Calculated properties

DFT-PBEsol run on YSc2GaN4 in Cm, no. 8, at a pressure of 8 GPa finished: average electron effective mass = 0.28 mₑ
rev-vdW-DF2 run on SnPb4STe4 in R3m (remark: doubtful) finished: average electron effective mass = 0.13 mₑ
PBE+D3(BJ) run on bismuth sulfide in Pnma, no. 62, -1% uniaxial deformation along [010] finished: average electron effective mass = 0.42 mₑ; vs measured: Bi2S3 (Pnma): electron mass 0.76 m_e (polycrystal, 3.4e+19 carriers per cm³, 295 K)
DFT (LDA) run on ordered ZnS0.75Se0.25 in P3m1, no. 156 finished: average electron effective mass = 0.15 mₑ